DFT results

We ran DFT-PBEsol on the (110) facet of titanium tantalum oxide (TiTaO4) (I41md, No. 109) (9.5 Å film) and found that its electron affinity (EA) is 4.47 eV. When a neutral phosphorus-on-gallium antisite (next to 1 As and 3 P) in In2Ga3P2As3 (Cm, No. 8) (30-atom cell, from the pure elements) is calculated with DFT-PBE (remark: doubtful: it includes the strain energy of another functional's geometry), the ΔEf is 2.26 eV. When the (010) facet of ordered Ga0.5Al0.5N (Cm, No. 8) (7.9 Å film) is calculated with PBE+D3(BJ) (remark: doubtful: it includes the strain energy of another functional's geometry), the surface energy per unit area is 2.30 J/m2. We ran LAK on hexagonal Na3Bi (P63/mmc) (remark: doubtful: so small a gap may close between the k-points) and found that its calculated band gap Eg is 0.05 eV. Experiment gives Na3Bi (P63/mmc) a band gap of 0.3 eV (film, 2 layers, 5 K, scanning tunnelling spectroscopy).